Calculated properties

ZrTiSi4 in F222
functional: DFT-PBE
density of states N(E) averaged over approximately EF ± 0.2 eV: 0.347 states/eV per atom

InGaN2 in P3m1, (11-20) surface, 10.2 Å film
functional: DFT-PBE
electron affinity (EA): 4.71 eV

α-Ta2C in P-3m1, #164
functional: DFT-PBEsol
density of states N(E) averaged over approximately EF ± 0.2 eV: 0.234 states/eV per atom

rhombohedral ordered Cs0.5Na0.5F(11-20) surface in R-3m, #166, film 3.8 angstroms in thickness
functional: DFT-PBEsol
IP: 5.53 eV

monoclinic Cd6Te4SSe in Cm, #8
functional: DFT-PBE
remark: doubtful: it includes the strain energy of another functional's geometry
formation enthalpy: -0.49 eV/atom

orthorhombic TaWMo2 in Cmm2, #35
functional: DFT (LDA)
remark: doubtful: it includes the strain energy of another functional's geometry
formation enthalpy: -0.05 eV/atom

orthorhombic BeCd2SSe2(010) surface in Imm2, #44, film 18.4 angstroms in thickness
functional: HSE06@PBE
IP: 5.99 eV

Ga4Te3Se in P3m1, P substituting for Te (site 2 of 3), 1 in 12
functional: r2SCAN+D3(BJ)
a-axis lattice constant: 3.983 Å
lattice parameter c: 16.40 Å
avg. dopant–NN distance (3 neighbors): 2.333 Å
volume change per atom: -3.092 %

Al2PSb in R3m, (11-20) surface, 8.3 Å film
functional: DFT (LDA)
remark: doubtful: it includes the strain energy of another functional's geometry
surface energy: 0.73 J/m²

GeSi9 in R3m, Ga substituting for Ge, 1 in 4
functional: DFT (LDA)
substitution energy E_sub: 0.59 eV

rhombohedral Li4Ta3NbO12 in R3, #146
functional: DFT-PBE
direction-averaged hole mass mh (harmonic mean): 2.774 m0
E_mix (ref. LiTaO3 and LiNbO3, both R3c): 1.539 meV atom⁻¹

rhombohedral InBNSb in R3m, #160
functional: DFT (r2SCAN)
density of states N(E) averaged over approximately EF ± 0.2 eV: 0.116 states/eV per atom

rhombohedral AgCuBr2(11-20) surface in R3m, #160, film 4.2 angstroms in thickness
functional: DFT-PBE
electron affinity (EA): 3.71 eV

orthorhombic CdB4Sn in Pmmm, #47
functional: DFT (r2SCAN)
a-axis lattice constant: 3.153 Å
cell length b: 4.076 Å
lattice parameter c: 5.453 Å

trigonal Ge in P-3m1, #164, -2% biaxial strain in the (0001) plane
functional: DFT (LDA)
calculated electronic gap between occupied and empty levels: 0.133 eV

orthorhombic PbGeSSe(110) surface in Pmn2_1, #31, film 7.6 angstroms in thickness
functional: DFT-PBEsol
average nearest-neighbour interatomic distance: 2.608 Å
film thickness t from the outermost nuclear positions: 6.871 Å
minimum atomic pair distance r_min: 2.510 Å

PtMn in P4/mmm, V substituting for Mn, 1 in 16
functional: DFT-PBEsol
a-axis lattice constant: 2.736 Å
lattice parameter c: 3.703 Å
avg. dopant–NN distance (12 neighbors): 2.688 Å
volume change per atom: -0.216 %

monoclinic Fe2Ni3(100) surface in C2/m, #12, film 3.6 angstroms in thickness
functional: DFT-PBEsol
net magnetic moment μ: 1.58 μB per atom

Ta2WS6 in Cm, sheet, 2 layers
functional: PBE+D3(BJ)
density of states N(E) averaged over approximately EF ± 0.2 eV: 0.536 states/eV per atom

zircon-type ThGeO4
functional: MACE-MPA-0 (machine-learned potential)
volume: 14.6 A^3/atom
expt.: volume = 14.24 Å³/atom (diffraction)

rhombohedral Al2O3 in R-3, #148
functional: DFT-PBE
volume: 9.2 A^3/atom
expt.: Al2O3 (R-3c): volume = 8.50 Å³/atom (diffraction)

monoclinic MgCdZn2O4 in Cm, #8
functional: MACE-MPA-0 (machine-learned potential)
formation enthalpy: -1.74 eV/atom

orthorhombic MnP(001) surface in Pnma, #62, film 5.8 angstroms in thickness
functional: DFT-PBE
average nearest-neighbour interatomic distance: 2.278 Å
film thickness t from the outermost nuclear positions: 5.174 Å
minimum atomic pair distance r_min: 2.243 Å

monoclinic Ba2LaTaO6 in Pm, #6
functional: DFT (r2SCAN)
a-axis lattice constant: 4.069 Å
cell length b: 7.985 Å
lattice parameter c: 5.571 Å